DFT results

Li2Au (R3m); PET-OMAD-S (machine-learned potential); volume 16.4 Å³/atom
rutile hafnia; PBEsol; shear modulus (Hill average) 104.2 GPa; Young's modulus (Hill average) 271.7 GPa; elastic constant C11 282.8 GPa; elastic constant C12 209.3 GPa; elastic constant C13 159.0 GPa; vs experiment: HfO2 (P21/c): shear modulus = 109.2 GPa (powder, sonic resonance at room temperature), Young's modulus = 283.6 GPa (powder, sonic resonance at room temperature)
zinc oxide (ZnO) (P42/mnm), at 1.5 GPa; PBEsol; calculated band gap 0.71 eV; vs experiment: ZnO (P63mc) at ambient pressure: band gap = 3.2 eV (300 K)
Sb2SeTe2, 2D sheet, +0.5% uniaxial strain along a shortest lattice vector; PBEsol (remark: doubtful); ionization energy 5.48 eV
PtAl3 (C2/m); PBE; density of states within about 0.2 eV of the Fermi level 0.327 states/eV per atom
In4P3As (Cm); RPBE; volume 28.4 Å³/atom
cadmium sulphide (CdS) (P63mc), +0.5% biaxial strain in the (10-10) plane; PET-MAD-S 1.6+D3(BJ) (machine-learned potential); energy relative to the unstrained cell 0.306 meV/atom; mean in-plane stress, positive in tension 0.374 GPa
InScO3 (R3c); PBEsol; mean electron mass 0.39 m_e